Computed values

* LiDyS$_2$ (lithium dysprosium sulfide) (P6$_3$/mmc, hexagonal): vdW-DF3-opt2 (remark: 4f levels left out) calculated energy gap 1.65 eV
* Co2FeSi (Fm-3m): r2SCAN magnetic moment per atom 1.50 μB per atom [measured: saturation moment per atom = 1.482 μB (powder, 4.2 K, SQUID magnetometry)]
* Cs$_2$TiBr$_6$ (cesium hexabromotitanate) (Fm$\bar{3}$m, cubic): HSEsol formation energy -1.70 eV per atom [measured: formation enthalpy = -1553 kJ/mol]
* YbCrAs (P4/nmm): r2SCAN magnetic moment per atom 0.00 μB per atom